First-principles data

1. orthorhombic Ge3Pt6Si(010) surface [Amm2], 3.5 Å thick: hybrid DFT (HSE06) theoretical VBM–CBM gap 0.4 eV
2. tetragonal Al5CoPd4(110) surface [P4/mmm], 6.3 Å thick: DFT (r2SCAN) electronic density of states near the Fermi level (within about 0.2 eV) 0.376 states/eV per atom, spin polarisation near the Fermi level -6.15 %, highest spin moment of any atom 1.315 μB
3. orthorhombic Ag3AsS4 [Pmn21], Bi dopant on an As site (Bi_As), 1 of 4 replaced: HISS theoretical energy gap between occupied and unoccupied states 1.607 eV
4. monoclinic AsIn8N7 [Pm], neutral missing N atom (V_N) (site 2 of 7), 32-atom host supercell: hybrid DFT (HSE06) electronic density of states near the Fermi level (within about 0.4 eV) 0.110 states/eV per atom
5. beta-MgMoO4 [C2/m], Ni substituting for Mo (site 2 of 2), 1 in 4: DSH theoretical largest gap near E_F 5.779 eV, theoretical energy gap between occupied and unoccupied states 5.779 eV, net magnetic moment of the simulation cell (spin only) 4 μB, highest spin moment of any atom 0.993 μB [lab value: undoped MgMoO4 (C2/m): band gap 4.97 eV (single crystal, optical absorption edge)]
6. SrNi4In2 [I4/mcm], (101) surface, 13.8 Å film: BEEF-vdW (remark: doubtful: it includes the strain energy of another functional's geometry) surface energy 1.0 J m⁻²
7. LuMn2Ge2 [I4/mmm], (100) surface, 7.7 Å film: DFT-PBEsol electronic density of states near the Fermi level (within about 0.2 eV) 0.638 states/eV per atom, spin polarisation near the Fermi level -15.87 %, highest spin moment of any atom 2.771 μB
8. BaCaO2 [Pnma], (010) surface, 5.5 Å film: r2SCAN+rVV10 electron affinity 1.0 eV
9. hexagonal BMg3N3 [P63/mmc], Se dopant on a N site (Se_N) (5-fold site), 1 of 24 replaced: DFT-PBEsol substitution energy 1.6 eV
10. hexagonal Al3Co2PdZr3 [P-62m]: OFR2 (remark: doubtful: it includes the strain energy of another functional's geometry) E_f -0.6 eV atom⁻¹
11. rhombohedral O6PtSr3Zn [R-3c], Rh dopant on a Pt site (Rh_Pt), 1 of 4 replaced: DFT (r2SCAN) net magnetic moment of the simulation cell (spin only) 1 μB, highest spin moment of any atom 0.585 μB
12. tetragonal PtSiZr4 [P4/mcc]: rMS-RPBEl electronic density of states near the Fermi level (within about 0.4 eV) 0.998 states/eV per atom
13. orthorhombic AlNiRhY2(100) surface [Imm2], 4.1 Å thick: mBEEF E_vac − E_F 3.3 eV
14. orthorhombic B3InN3P [Amm2]: GFN1-xTB (tight binding) electronic density of states near the Fermi level (within about 0.4 eV) 0.296 states/eV per atom
15. rhombohedral FeRh4Si2(10-11) surface [R-3m], 3.5 Å thick: DFT-PBEsol electronic density of states near the Fermi level (within about 0.2 eV) 0.743 states/eV per atom, highest spin moment of any atom 3.087 μB
16. trigonal Cl6Mn2Pb(11-20) surface [P-31m], 6.4 Å thick: DFT (r2SCAN) E_vac − E_VBM 6.6 eV
17. tetragonal NbRh3Ti2 [P4/mmm], neutral Rh on the Ti site (Rh_Ti), 24-atom supercell, elemental reference states: optB86b-vdW (remark: doubtful: it includes the strain energy of another functional's geometry) ΔE_f 1.0 eV
18. tetragonal GaIrMn2 [P4/mmm], Ge dopant on a Ga site (Ge_Ga), 1 of 8 replaced: DFT (r2SCAN) (remark: not the ground state; doubtful: it relaxed to a cell whose proportions differ from the given one's by over 8%) electronic density of states near the Fermi level (within about 0.4 eV) 0.506 states/eV per atom, spin polarisation near the Fermi level -35.08 %, net magnetic moment of the simulation cell (spin only) 63.26 μB, highest spin moment of any atom 3.873 μB
19. monoclinic Ag2Cr2S6Si(010) surface [C2/m], 10.2 Å thick: r2SCAN+rVV10 (remark: not the ground state) E_vac − E_VBM 5.4 eV
20. cubic AlCoLiTa [F-43m]: DFT (LDA) orientationally averaged effective hole mass (harmonic average) 0.437 mₑ
21. cubic BNi2(111) surface [Fm-3m], 8.3 Å thick: hybrid DFT (HSE06) electronic density of states near the Fermi level (within about 0.2 eV) 0.122 states/eV per atom
22. tetragonal AlCuGa(100) surface [P4/nmm], 10.2 Å thick: BEEF-vdW theoretical VBM–CBM gap 0.0 eV
23. tetragonal Cs2O4U(100) surface [I4/mmm], 8.7 Å thick: hybrid DFT (HSE06) avg. NN distance r_NN 2.302 Å, film thickness measured between the outermost atomic centers 6.819 Å, closest atom–atom distance 1.832 Å
24. tetragonal AgPt5Si [P4/mmm], As dopant on a Si site (As_Si), 1 of 4 replaced: DFT (r2SCAN) cell parameter a 3.928 Å, unit-cell edge length c 7.152 Å, ⟨d⟩ from the doped site to its 8 NNs 2.498 Å, relative variation of the volume per atom 0.895 %